Calculated properties

Q: What does GGA-PBEsol give for Sc₂TaNbO₈ [P2] (remark: without LO-TO splitting)?
A: The highest-frequency Γ mode without LO–TO splitting is 814 1/cm.

Q: What does GGA-PBE give for a 2D form of ordered W₀.₅Mo₀.₅S₂ (-1% equibiaxial in-plane strain) (remark: without LO-TO splitting)?
A: The highest-frequency Γ mode without LO–TO splitting is 451 1/cm.

Q: What does r²SCAN give for YPtBi [F-43m] (remark: without LO-TO splitting)?
A: The highest-frequency Γ mode without LO–TO splitting is 162 1/cm.

Q: What does PET-OMat-S (machine-learned potential) give for ZrAl₂ [Fd3̄m] (remark: without LO-TO splitting)?
A: The highest-frequency Γ mode without LO–TO splitting is 473 1/cm.

Experiment gives LaNbO4 (C2/c) a highest zone-centre phonon of 803 cm⁻¹ (at room temperature, by Raman spectroscopy, on a polycrystal).
Q: What does GGA-PBE give for scheelite LaNbO₄ (at 9 gigapascals) (remark: without LO-TO splitting)?
A: The highest-frequency Γ mode without LO–TO splitting is 799 1/cm.

Q: What does PET-MAD-S 1.6 (machine-learned potential) give for Au₂Ag₃Zn₃ [P4mm] (remark: without LO-TO splitting)?
A: The highest-frequency Γ mode without LO–TO splitting is 164 1/cm.

Q: What does MACE-MPA-0 (machine-learned potential) give for HfV₃O₈ [P4̄m2] (remark: without LO-TO splitting)?
A: The highest-frequency Γ mode without LO–TO splitting is 641 1/cm.

Q: What does PET-OMAD-S+D3(BJ) (machine-learned potential) give for TiAsCl [P3m1] (ε_biax = +1% in the (0001) plane, all other strains zero) (remark: without LO-TO splitting)?
A: The highest-frequency Γ mode without LO–TO splitting is 301 1/cm.